Computed values

| Crystal | Space group | System | Method | Remark | Result | lab value |
|---|---|---|---|---|---|---|
| strontium hafnium tin oxide Sr₂HfSnO₆ | P2₁/c | Sn_Sr⁰, 40-atom supercell | r2SCAN | - | calculated width of the largest electronic gap close to E_F 4.116 eV; calculated occupied-unoccupied gap 4.116 eV | - |
| wurtzite-stannite Cu₂CdSiS₄ | - | Hg_Cd, 1 of 4 replaced | DD-r2SCANH | - | calculated width of the largest electronic gap close to E_F 2.214 eV; calculated occupied-unoccupied gap 2.214 eV | undoped Cu2CdSiS4 (Pmn21): band gap 2.52 eV (powder, UV/Vis/NIR diffuse reflectance) |
| Ge1 Mg1 O6 Sc2 | R3 | - | vdW-DF-cx | - | calculated width of the largest electronic gap close to E_F 4.408 eV; calculated occupied-unoccupied gap 4.408 eV | - |
| S2 Se1 Zn3 | Cmc2₁ | - | CAM-B3LYP | - | calculated width of the largest electronic gap close to E_F 5.840 eV; calculated occupied-unoccupied gap 5.840 eV | - |
| As2 K2 Si1 | Ibam | - | GW (G0W0 from r2SCAN) | - | calculated width of the largest electronic gap close to E_F 2.061 eV; calculated occupied-unoccupied gap 2.061 eV | - |
| Br6 Hg3 Se2 Zr1 | P2₁/c | Al_Hg (site 1 of 2), 16.7% Al doping | HSE06 | - | calculated width of the largest electronic gap close to E_F 1.917 eV; calculated occupied-unoccupied gap 0.926 eV; total magnetic moment per cell 1 Bohr magnetons; maximum site-projected spin moment 0.659 Bohr magnetons | - |
| sodium lanthanum bismuth telluride Na₂LaBiTe₄ | P2/m | Zr_La, 1 of 4 replaced | r2SCAN | - | calculated width of the largest electronic gap close to E_F 1.391 eV; calculated occupied-unoccupied gap 0.141 eV | - |
| Mg1 Se2 Te4 Zn5 | P3m1 | Seᵢ⁰, 36-atom supercell | HSE06 | - | calculated width of the largest electronic gap close to E_F 1.222 eV; calculated occupied-unoccupied gap 1.222 eV | - |
| ordered In₀.₂Ga₀.₂Al₀.₆P | Cm | Ga_Al⁰ (site 1 of 3), 30-atom supercell | GW (G0W0 from PBEsol) | - | calculated width of the largest electronic gap close to E_F 1.631 eV; calculated occupied-unoccupied gap 1.631 eV | - |
| Cs3 Po1 Se1 | P6̄ | V_Po⁰ (site 2 of 2), 30-atom supercell | vdW-DF-cx | doubtful: the moment doesn't fit the electron count, so bands are partly filled on this k-mesh | calculated width of the largest electronic gap close to E_F 0.623 eV; calculated occupied-unoccupied gap 0.000 eV | - |
| Mg2CdHg4Te7 | R3m | neutral Te vacancy (site 3 of 7), 42-atom cell | PBEsol | - | calculated width of the largest electronic gap close to E_F 0.275 eV | - |
| Al2SiO5 | Pnnm | Hg substituting for Al (5-fold site), 1 in 8 | HSE06 | - | calculated width of the largest electronic gap close to E_F 3.402 eV; calculated occupied-unoccupied gap 1.736 eV; total magnetic moment per cell 1 Bohr magnetons; maximum site-projected spin moment 0.313 Bohr magnetons | undoped Al2SiO5 (andalusite, Pnnm): band gap 9.2 eV (300 K, normal-incidence specular reflectance) |